First-principles data

[DFT-LDA] hcp Sr: V/N = 48.7 A^3/atom [lab value: Sr (Fm-3m): volume = 56.32 Å³/atom (diffraction)]
[rev-vdW-DF2] GeSb₂Te₄ (R3m), -2% biaxial strain in the (0001) plane: V/N = 31.0 A^3/atom
[PET-OMat-S (machine-learned potential)] GaAlSc₂ (Fm3̄m): V/N = 19.2 A^3/atom
[PET-OMAD-S (machine-learned potential)] SnHfTe₄ (I4̄): V/N = 35.8 A^3/atom
[PET-OMat-S (machine-learned potential)] Hg₃CdTe₃Se (Cm): V/N = 35.2 A^3/atom
[DFT (PBEsol)] zinc-blende CdS (F4̄3m), -1% biaxial strain in the (110) plane: V/N = 24.6 A^3/atom [lab value: unstrained CdS (F-43m): volume = 24.81 Å³/atom (diffraction)]
[DFT (PBEsol)] CdHg2Be2O5 (R3m): V/N = 12.1 A^3/atom
[DFT (PBEsol)] La₃As₂Te (Immm): V/N = 29.9 A^3/atom
[rVV10] SnIn2Se2Te2 (R3m): V/N = 29.8 A^3/atom
[r2SCAN-L] SnCdPb₃S₅ (R3m): V/N = 25.0 A^3/atom
[EAM (force field)] MoSi2-type Au₂Al (I4/mmm): V/N = 17.4 A^3/atom
[r2SCAN+D4] BiLiS₂ (R3̄m), +0.75% biaxial strain in the (0001) plane: V/N = 21.3 A^3/atom